Simulation summary

Sr$_2$AsF (P4/mmm, #123) (-3% biaxial strain in the (001) plane) was studied in SevenNet-l3i5 (machine-learned potential), where its E(ε) − E(0) equals 17.00 meV atom⁻¹ and its half-trace of the in-plane stress tensor (compression negative) equals -3.668 GPa. Within PET-OMAD-S (machine-learned potential), Al$_2$NP (P3m1, #156) (+2% biaxial strain in the (11-20) plane, other dimensions held) (remark: without LO-TO splitting) is found to have a highest Γ-point phonon frequency of 602 cm^-1. Ru$_4$Co$_3$ (R$\bar{3}$m, #166) was studied in PET-OMat-S (machine-learned potential), where its ΔE$_f$ equals 0.2 eV atom⁻¹. Within DFT-PBEsol, Co$_2$CuAl$_2$ (P3m1, #156) is found to have a calculated bandgap energy of 0.0 eV. CoNi$_2$Ge$_6$ (I4/mmm, #139) was studied in PET-OMat-S (machine-learned potential), where its ΔE$_f$ equals -0.2 eV atom⁻¹. Within rev-vdW-DF2, InBN$_2$ (Amm2, #38) (remark: doubtful) is found to have a direction-averaged hole mass m$_h$ (harmonic mean) of 0.277 m_e. B$_2$NP (P$\bar{4}$m2, #115) was studied in DFT-PBE (remark: without LO-TO splitting), where its highest Γ-point phonon frequency equals 896 cm^-1. As measured, LaMn2Si2 (I4/mmm) has a net moment of 0.688 μB/atom (give or take 0.08, the ferromagnetic component of a canted order, at 3 K, by neutron diffraction, on a powder). LaMn$_2$Si$_2$ (I4/mmm, #139) was studied in DFT-PBEsol, where its total magnetic moment per atom equals 0.7 μ_B/atom.